First-principles data

[vdW-DF2] Ti-W compound Ti2W in I4/mmm, tetragonal, -1.5% (001) biaxial strain (remark: without LO-TO splitting): highest-frequency Γ mode without LO–TO splitting = 253 cm⁻¹
[PBEsol] Ba2SrV2O8 in R-3m: calculated E_g (direct) = 3.918 eV
[PBEsol] FeCo2Ga in Fm-3m, +1.5% uniaxial strain along [111], other dimensions held: electronic DOS in a window of about ±0.2 eV centered on the Fermi energy = 0.290 states/eV per atom, Fermi velocity averaged over the Fermi surface = 5.874 10⁵ m/s, spin polarisation near the Fermi level = 52.23 %, highest spin magnetic moment among all atomic sites = 2.776 μ_B, elastic strain energy = 3.107 meV per atom, uniaxial stress (+ tensile, − compressive) = 5.762 GPa
[HISS] Ga4AlAs3N2 in C2, monoclinic, pressurized to 4 GPa: calculated E_g (direct) = 2.067 eV
[r2SCAN] Rb2I2BrCl in Cm, +2.25% shear strain between [001] and [010]: elastic strain energy = 0.632 meV per atom, τ_shear = 0.206 GPa
[r²SCAN+SOC] Sn4S3Se in Pmmm, orthorhombic: average volume per atom = 25.1 Å³/atom
[rVV10] C2HgN2 in I-42d, at 1.5 GPa: min. optical phonon freq. at Γ (imag. as negative) = 39.87 cm⁻¹
[HSE06] Ge3N4 in I-43d, cubic: calculated E_g (direct) = 3.514 eV
[r2SCAN] Al5C3N in P63mc, -1% uniaxial strain along [11-20]: min. optical phonon freq. at Γ (imag. as negative) = 84.51 cm⁻¹, relative permittivity ε_r (electronic contribution, averaged over directions) = 6.458, isotropically averaged refractive index n(λ → ∞) = 2.541
[r²SCAN+rVV10] B-type Sc2O3, +0.75% axial strain in the [001] direction: average volume per atom = 11.0 Å³/atom [observed: unstrained Sc2O3 (Ia-3): volume 11.92 Å³/atom (diffraction)]
[PBEsol] SnSi3 (tin silicide) in Cmcm, orthorhombic: electronic DOS in a window of about ±0.2 eV centered on the Fermi energy = 0.184 states/eV per atom
[r²SCAN+D3(BJ)] Al2Si2AsP in Cm, monoclinic: E_f = -0.38 eV/atom
[LDA] Al5P2As3 in I-4m2, tetragonal, pressurized to 6 GPa: calculated band gap E_g = 1.23 eV
[SevenNet-l3i5 (machine-learned potential)] Mg-Sc-Zr compound Mg2Sc2Zr in I4/mmm, tetragonal (remark: doubtful: it relaxed to a cell whose proportions differ from the given one's by over 8%): incompressibility = 46 GPa
[r²SCAN+D3(BJ)-ATM] Zn2HgO3 (zinc mercury oxide) in R-3m, rhombohedral: calculated E_g (direct) = 1.058 eV
[HSE06] LiRhSe2 (lithium rhodium selenide) in P-3m1, trigonal: calculated E_g (direct) = 1.580 eV
[r²SCAN+D3(BJ)] 1T-HfS2 in P-3m1, at 4 GPa: relative volume change = -8.257 %
[r2SCAN] zinc-blende BeS, pressurized to 1.5 GPa (remark: without LO-TO splitting): highest-frequency Γ mode without LO–TO splitting = 576 cm⁻¹
[HSE06] SrMgIrGa in R3m, on the lattice of SrMgNiGa: calculated band gap E_g = 0.00 eV
[PBEsol] La-Ag-Zn compound LaAgZn2 in R3m, rhombohedral: E_f = -0.22 eV/atom
[r2SCAN] HfSn2GeO8 in P2/m, monoclinic: E_f = -2.35 eV/atom
[r2SCAN] In4AlN5 in Imm2, +1.2% uniaxial strain along [010]: lattice constant a = 3.432 Å, unit-cell parameter b = 17.51 Å, lattice parameter c = 4.818 Å, D_calc = 6.380 g/cm3, average nearest-neighbor distance ⟨d_NN⟩ = 2.056 Å, shortest bond length from Al to its first coordination sphere = 1.899 Å
[HISS] Zr3Te (zirconium telluride) in Pm-3m, cubic: electronic DOS in a window of about ±0.2 eV centered on the Fermi energy = 0.887 states/eV per atom
[SevenNet-0 (machine-learned potential)] KPO3 in R3m, rhombohedral: min. optical phonon freq. at Γ (imag. as negative) = -58.23 cm⁻¹
[r2SCAN] TlPF6 in R-3, rhombohedral (remark: doubtful: two programs disagree under PBEsol): lattice constant a = 7.329 Å
[TASK] SrPdH6 (strontium palladium hydride) in R-3m, rhombohedral: calculated E_g (direct) = 3.574 eV
[HSE12s] ScAgS2 (scandium silver sulfide) in P-421m, tetragonal: incompressibility = 74 GPa
[HSE06] AgIn2AlF6 (silver indium aluminum fluoride) in Fm-3m, cubic: calculated band gap E_g = 3.93 eV
[r2SCAN] PbHg2ZnTe4 (lead mercury zinc telluride) in P-4m2, tetragonal: E_f = -0.27 eV/atom
[r2SCAN] Mg3Pb3Se5Te in P3m1, trigonal, lattice fixed to that of Mg3Cd3Se5Te: calculated band gap E_g = 1.03 eV
[TPSS] Ga2Se2Te in I41md, tetragonal, -3% (110) biaxial strain: calculated band gap E_g = 1.70 eV
[PBEsol] Fe-Li compound Fe5Li in P4/mmm, tetragonal (remark: doubtful): calculated band gap E_g = 0.00 eV